zinc blende ZnTe, (110) facet, 4.4 Å thick film by HSE06@PBE → theoretical smallest direct gap 3.183 eV [lab value: bulk ZnTe (sphalerite, F-43m): band gap = 2.2 eV]
CaZn5 (space group P6/mmm) by revPBE (remark: doubtful) → density of states within about 0.4 eV of the Fermi level 0.338 states/eV per atom
ordered ZnSe0.5Te0.5 (space group P3m1, No. 156), (11-20) facet, 6.2 Å thick film by HSEsol → electron affinity 3.27 eV
ordered HgSe0.4Te0.6 (space group Imm2, No. 44), (100) facet, 9.2 Å thick film by GGA-PBE → ionization potential 5.14 eV
Cs2RbTaO8 (space group I-42m) by MACE-MPA-0 (machine-learned potential) → formation energy -1.61 eV per atom
ThWB4 (space group Cmmm), Fe substituting for W, 1 in 4 by r2SCAN+rVV10 (remark: doubtful: it includes the strain energy of another functional's geometry) → substitution energy 0.46 eV
Sb4Se3SI4 (space group Pm, No. 6) by PET-OMat-S+D3(BJ) (machine-learned potential) → energy of mixing from SbSeI and SbSI in the Pnma structure 2.073 meV/atom
monoclinic strontium chromate, (001) facet, 6.9 Å thick film by GGA-PBE (remark: doubtful) → ionization potential 7.45 eV
ZnSnO3 (space group C2/m), (100) surface, 19.0 Å film by HSE06@PBE → theoretical band gap 2.29 eV [lab value: bulk ZnSnO3 (R-3): band gap = 3.7 eV (powder, optical absorption)]
indium aluminum antimonide In5AlSb6 (space group Pmm2, No. 25), neutral In-on-Sb antisite (In(Sb)) (site 3 of 4), vs. pure elements, 24 atoms/cell by revPBE (remark: doubtful: it includes the strain energy of another functional's geometry) → formation energy 1.35 eV
SnGeSi4N8 (space group Pm, No. 6), neutral N vacancy (V(N)) (site 1 of 8), vs. pure elements, 28 atoms/cell by GGA-PBEsol → formation energy 2.42 eV
Y4P2S3 (space group P-6m2, No. 187) by LDA → volume 23.3 Å³ per atom
Ga4TeSe2S (space group P3m1, No. 156), neutral Ga-on-Te antisite (Ga(Te)), 32-atom host supercell by PBE+D3(BJ) (remark: doubtful: the moment doesn't fit the electron count, so bands are partly filled on this k-mesh) → net spin moment of the cell 0.781 μB, largest spin moment on one atom 0.061 μB
GaAlP2 (space group R3m), Hg substituting for Al (site 2 of 2), 1 in 8 by r²SCAN (remark: doubtful: the moment doesn't fit the electron count, so bands are partly filled on this k-mesh) → net spin moment of the cell 0.554 μB, largest spin moment on one atom 0.074 μB
gallium(II) telluride, Si substituting for Ga (Si(Ga)) (site 2 of 3) in a sheet, 8.33% Si doping by LDA → theoretical widest gap near the Fermi level 0.946 eV, theoretical gap between filled and empty levels 0.000 eV
A15 SnV3 by r²SCAN (remark: doubtful) → density of states within about 0.4 eV of the Fermi level 1.092 states/eV per atom
SnGe2SeTe2 (space group P3m1, No. 156), (11-20) facet, 4.2 Å thick film by HSE06@PBE → theoretical band gap 0.93 eV
platinum nickel silicide PtNiSi2 (space group Pmn21, No. 31), (100) facet, 7.0 Å thick film by GGA-PBE → surface energy 1.65 J/m²
indium gallium sulfide InGaS3 (space group R32, No. 155) by PBE+D4 (remark: doubtful: it includes the strain energy of another functional's geometry) → formation energy -0.69 eV per atom
BiSbTe3 (space group C2/m, No. 12), isolated sheet, 1L by LDA → ionization potential 5.36 eV
lead(II) bromide (space group R-3m, No. 166), isolated sheet, 3L by rev-vdW-DF2 → electron affinity 4.49 eV
ZrHfCaBaO6 (space group I-4, No. 82) by r²SCAN → mean electron effective mass 0.91 electron masses
YSc2N3 (space group Cmcm) by r²SCAN → volume 12.5 Å³ per atom
Ti2CuAl intermetallic (space group Pmmm, No. 47) by SevenNet-l3i5 (machine-learned potential) → volume 15.1 Å³ per atom
HfTa3C4 (space group Pm-3m), neutral Hf-on-Ta antisite, 32-atom cell by r²SCAN (remark: doubtful) → density of states within about 0.4 eV of the Fermi level 0.288 states/eV per atom
magnesium cadmium oxide MgCd2O3 (space group P-3m1, No. 164), neutral O vacancy (V(O)) (next to 3 Cd and 3 Mg), vs. pure elements, 24 atoms/cell by GGA-PBE → formation energy 3.68 eV
MoCrO5S (space group Pm), sheet, 1 layer by PBE+D3(BJ) (remark: doubtful) → mean distance to the nearest neighbour 1.720 Å, height between the outermost atoms 4.304 Å, lattice constant a 4.250 Å, lattice constant b 6.206 Å
mercuric telluride, (110)-oriented film, ca. 7 Å thick, outermost tellurium exchanged for sulfur by HSE06@PBE → theoretical smallest direct gap 0.752 eV
Nb4WCN4 (space group P3m1), P substituting for N (site 2 of 4), 1 in 16 by PET-OMat-S (machine-learned potential) → substitution energy 2.80 eV
AlGa5P3As3 (space group P1, No. 1), neutral As-on-P antisite (As(P)) (site 1 of 3), vs. pure elements, 36 atoms/cell by MACE-MPA-0 (machine-learned potential) → formation energy 0.15 eV
In6As5Sb (space group Cm), (010) surface, 13.1 Å film by RPBE+D3 → electron affinity 4.05 eV
rock salt lead(II) sulfide, neutral Pb vacancy (V(Pb)), 32-atom host supercell by GGA-PBEsol → theoretical gap between filled and empty levels 0.000 eV, theoretical widest gap near the Fermi level 0.214 eV [lab value: undoped PbS (Fm-3m): band gap = 0.41 eV (powder, diffuse reflectance)]